Calculated properties

Sn2Pb2S2TeSe in Pm (+2.4% uniaxial strain along [100]) was studied in evGW0@r2SCAN, where its calculated smallest direct gap equals 1.476 eV.
CaSnS2 in P4/mmm (+1.5% biaxial strain in the (001) plane) was studied in optB88-vdW, where its volume equals 24.7 Å³/atom.
SiS2 in Pnnm was studied in rSCAN, where its volume equals 17.1 Å³/atom. In the lab, SiS2 (I-42d) shows a volume of 21.34 Å³/atom (diffraction).
Within DD-PBE0, SrSnO3 in Cmcm is found to have a calculated band gap of 4.97 eV. Experiment gives SrSnO3 (Pnma) an optical gap of 3.88 eV (298 K, direct allowed, undoped sample, UV-visible absorption).